First-principles data

compound  symmetry  case  functional  remark  result  measured
InGaN2  I-42d  -  DFT (LDA)  -  calculated band gap 0.6 eV  In0.5Ga0.5N (alloy, wurtzite, P63mc): band gap = 1.75 eV (film, 295 K, optical absorption)
Sc2HfN  Immm  -  DFT-PBEsol  -  bulk modulus 107 GPa  -
HfTi2SiC4  P3m1  -  EV93  -  electron effective mass 0.71 m_e  -
SnHf2SiO8  Immm  -  DFT-r2SCAN  without LO-TO splitting  ω_max(Γ) 835 cm^-1  -
YLuV2O8  I-4m2  -  CHGNet 0.3.0 (machine-learned potential)  -  VRH shear modulus G 38.04 GPa; isotropic Young's modulus in the Voigt–Reuss–Hill (VRH) scheme 103.4 GPa; elastic stiffness constant C11 200.9 GPa; elastic stiffness constant C12 66.37 GPa; elastic stiffness constant C13 83.70 GPa; elastic stiffness constant C33 236.8 GPa  -
soda niter (NaNO3)  -  -  DFT (LDA)  doubtful: it includes the strain energy of another functional's geometry  formation energy -1.3 eV atom⁻¹  formation enthalpy = -466.68 kJ/mol, or -0.96736 eV/atom (298 K)
SrHOI  P63mc  -  DFT-r2SCAN  -  static dielectric constant 7  -
YGa6AlN8  P-42m  -  GFN1-xTB (tight binding)  -  elastic stiffness constant C44 37.01 GPa; Poisson's ratio (Voigt–Reuss–Hill average) 0.334; longitudinal wave speed cL in a polycrystal 5.337 km s⁻¹; transverse wave speed cT in a polycrystalline solid 2.663 km s⁻¹; elastic-constant Debye temperature TD 382.3 K  -
Hf4ZnGaO2  P-6m2  -  DFT-PBEsol  -  density of states within about 0.2 eV of the Fermi energy 0.641 states/eV per atom; VRH shear modulus G 59.11 GPa; isotropic Young's modulus in the Voigt–Reuss–Hill (VRH) scheme 157.1 GPa; elastic stiffness constant C11 218.2 GPa; elastic stiffness constant C12 98.34 GPa; elastic stiffness constant C13 132.8 GPa  -
NaKTl2Br4  Cmmm  -  DFT-r2SCAN  -  average bond length from K to its 6 closest atoms 3.387 Å  -
Rb2AgRhF6  Fm-3m  -  WC  -  formation energy -2.1 eV atom⁻¹  -
Ta2Si3C4Ge  I-4m2  -  PBEsol+SOC  doubtful: it includes the strain energy of another functional's geometry  formation energy 0.3 eV atom⁻¹  -
Ga2TeSe  P-6m2  +1.2% uniaxial strain along [11-20]  r²SCAN+D3(BJ)  -  minimum optical phonon frequency ω_min at the Γ point (imaginary modes negative) 18.15 cm^-1  -
Ti3Zn2Ga  P4/mmm  +1.5% biaxial strain in the (001) plane  DFT-PBEsol  -  calculated band gap 0.0 eV  -
YGaSi2O7  C2  -  DFT-r2SCAN  doubtful  hole effective mass mh* harmonically averaged over directions 1.909 m_e  -
PbSnO3  Cmcm  -  DFT-PBEsol  without LO-TO splitting  ω_max(Γ) 609 cm^-1  -
PbSnSTe  P21/m  -  DFT-HSE06  -  calculated band gap 0.9 eV  -
WP4  C2/c  -  PET-MAD-S 1.6 (machine-learned potential)  -  formation energy -0.3 eV atom⁻¹  -
Sr2Ta2O7  Cmcm  +3.38% shear strain between [100] and [001]  RS-DDH  -  calculated direct band gap 5.126 eV  unstrained Sr2Ta2O7 (Cmcm): band gap = 4.6 eV (powder)
Al6N5P  P31m  +1.2% biaxial strain in the (0001) plane  DFT-PBEsol  -  minimum optical phonon frequency ω_min at the Γ point (imaginary modes negative) 198.4 cm^-1; lattice thermal conductivity at 300 K, averaged over x, y and z 60.51 W/m-K; κL (⊥ c, 300 K) 57.46 W/m-K; phonon thermal conductivity along the c-axis at 300 K 66.60 W/m-K; average κL at 300 K (isotopically pure) 60.53 W/m-K  -
Ti3HfCN3  P4mm  -  MACE-MPA-0 (machine-learned potential)  without LO-TO splitting  ω_max(Γ) 611 cm^-1  -
NaHO  Cmc21  -  DFT-PBEsol  without LO-TO splitting  ω_max(Γ) 3363 cm^-1  -
CaMg5Se6  Cm  -  DFT-HSE06  -  calculated band gap 3.6 eV  -
Mg4ZnSe5  R3m  -  DFT-r2SCAN  -  formation energy -1.3 eV atom⁻¹  -